hcp thulium by r²SCAN => P-wave velocity 3.13 km/s, shear sound velocity 1.90 km/s, Debye temperature 200 K; vs experiment: longitudinal speed of sound = 3.009 km/s (293 K), transverse speed of sound = 1.77 km/s, Debye temperature = 200 K (0 K, from elastic constants)
CaFe4Sb12 skutterudite by r²SCAN => P-wave velocity 4.46 km/s, shear sound velocity 2.72 km/s, Debye temperature 313 K
CuInTe2 (I-42d) by rev-vdW-DF2 => P-wave velocity 3.46 km/s, shear sound velocity 1.78 km/s, Debye temperature 188 K; vs experiment: longitudinal speed of sound = 3.516 km/s (polycrystal, 295 K, ultrasonic pulse-echo), transverse speed of sound = 1.85 km/s (at room temperature, by ultrasonic pulse-echo, on a polycrystal), Debye temperature = 195 K (chalcopyrite)
Ti2GeC MAX phase (P6_3/mmc) by LDA => P-wave velocity 7.59 km/s, shear sound velocity 4.52 km/s, Debye temperature 638 K; vs experiment: Debye temperature = 625 K (211 MAX phase, calorimetric)
beta-plumbous fluoride by rev-vdW-DF2 => P-wave velocity 3.63 km/s, shear sound velocity 1.72 km/s, Debye temperature 221 K; vs experiment: longitudinal speed of sound = 3.407 km/s (fluorite, 298 K, Hill average of single-crystal elastic constants, resonance), transverse speed of sound = 1.72 km/s (fluorite, polycrystal), Debye temperature = 221.2 K (fluorite, 300 K, from elastic constants, from room-temperature elastic constants, Hill average, ultrasonic pulse)
B1 rubidium fluoride by BLYP => P-wave velocity 3.39 km/s, shear sound velocity 1.92 km/s, Debye temperature 218 K; vs experiment: longitudinal speed of sound = 3.42 km/s (rock salt, polycrystal), transverse speed of sound = 1.828 km/s (rock salt, 295 K, Hill average of single-crystal constants, ultrasonic pulse), Debye temperature = 228 K
GaAs (gallium monoarsenide) by BEEF-vdW => P-wave velocity 4.67 km/s, shear sound velocity 2.81 km/s, Debye temperature 318 K; vs experiment: longitudinal speed of sound = 5.2 km/s (293 K), transverse speed of sound = 3.35 km/s (300 K), Debye temperature = 344 K (0 K)
hexagonal dipalladium silicide by SCAN => P-wave velocity 5.37 km/s, shear sound velocity 2.36 km/s, Debye temperature 320 K; vs experiment: Debye temperature = 337 K (calorimetric, low-temperature specific heat)
hcp Hf (P63/mmc) by r2SCAN+D3 => P-wave velocity 3.82 km/s, shear sound velocity 2.17 km/s, Debye temperature 256 K; vs experiment: longitudinal speed of sound = 3671 m/s (hcp, 293 K), transverse speed of sound = 2000 m/s (hcp), Debye temperature = 252 K (low-temperature value)
tetradymite-type Sb2Te2Se by PBE => P-wave velocity 2.18 km/s, shear sound velocity 1.33 km/s, Debye temperature 111 K
chalcopyrite CdSnP2 (I-42d) by LDA => P-wave velocity 4.74 km/s, shear sound velocity 2.53 km/s, Debye temperature 287 K; vs experiment: Debye temperature = 264 K (chalcopyrite)
villiaumite (sodium fluoride) by optB88-vdW => P-wave velocity 5.84 km/s, shear sound velocity 3.47 km/s, Debye temperature 491 K; vs experiment: longitudinal speed of sound = 5.663 km/s (NaCl structure, polycrystal, derived from elastic constants and density, VRH average), transverse speed of sound = 3.323 km/s (NaCl structure, polycrystal, derived from elastic constants and density, VRH average), Debye temperature = 492 K (NaCl structure, 298 K, from elastic constants)
CsCl-type thallium monobromide by AM05 => P-wave velocity 2.11 km/s, shear sound velocity 1.09 km/s, Debye temperature 115 K; vs experiment: longitudinal speed of sound = 2.13 km/s (298 K), transverse speed of sound = 1.096 km/s (CsCl type, single crystal, 298 K, Hill average of single-crystal constants, ultrasonic pulse), Debye temperature = 116 K (cubic, single crystal)
hcp titanium by RPBE => P-wave velocity 6.18 km/s, shear sound velocity 3.29 km/s, Debye temperature 418 K; vs experiment: longitudinal speed of sound = 6130 m/s (293 K), transverse speed of sound = 3.12 km/s (commercially pure), Debye temperature = 426 K (hcp, 0 K, calorimetric)
Heusler Ni2HfSn by revPBE+D3 => P-wave velocity 4.60 km/s, shear sound velocity 2.24 km/s, Debye temperature 299 K; vs experiment: Debye temperature = 280 K (Heusler)
magnesium aluminium oxide spinel (Fd-3m) by AM05 => P-wave velocity 9.50 km/s, shear sound velocity 5.28 km/s, Debye temperature 813 K; vs experiment: longitudinal speed of sound = 9.93 km/s (spinel, isotropic polycrystalline average), transverse speed of sound = 5.49 km/s (spinel, 298 K, zero-pressure intercept of fit to high-pressure data, sideband fluorescence), Debye temperature = 863 K (298 K, from elastic constants)